Simulation summary

Crystal; Space group; System; Method; Result; lab value
rubidium germanium chloride (RbGeCl3); R3m; -; HSE06; calculated band gap 3.26 eV; RbGeCl3 (P21/m): optical gap 3.9 eV (powder, UV-visible absorption edge)
TbWC2; Pnma; -; r2SCAN; ΔE_f -0.39 eV/atom; -
Zr6OsPb2; Cmcm; -; r2SCAN; "crystallographic density D_x 9.69 g/cm3; formation energy with respect to competing phases 124 meV atom⁻¹; cohesive energy (E_coh) 5.56 eV/atom; density of states at the Fermi energy 0.77 per eV per atom"; -
phosphorus triiodide (PI3); R3; -; r2SCAN+rVV10; mean atomic volume 39.5 Å³/atom; -
Y2Ti3MoO12; P2_1; -; r2SCAN; ΔE_f -3.28 eV/atom; -
Ba4N2ClF; R-3m; -; HSE06; calculated band gap 1.87 eV; -
niobium oxide phosphate (NbPO5); P2/m; -; r2SCAN; magnetic moment 0.00 μB/atom; -
Li7Pt4SnSb3; R3m; -; r2SCAN; "crystallographic density D_x 8.85 g/cm3; formation energy with respect to competing phases 7 meV atom⁻¹; cohesive energy (E_coh) 3.69 eV/atom; density of states at the Fermi energy 0.35 per eV per atom"; -
Tl2PdS2; Pbam; -; r2SCAN+rVV10; magnetic moment 0.00 μB/atom; -
Na2BaAg2Se3; P-4m2; -; r2SCAN+rVV10; ΔE_f -1.06 eV/atom; -
MgZnSn; F-43m; -; PBE; mean atomic volume 22.5 Å³/atom; -
W4Mo; I4/m; wavelength: 633, thickness: 10; r2SCAN, from the optical spectrum; plasma frequency ω_p of the free electrons 7.34 eV; -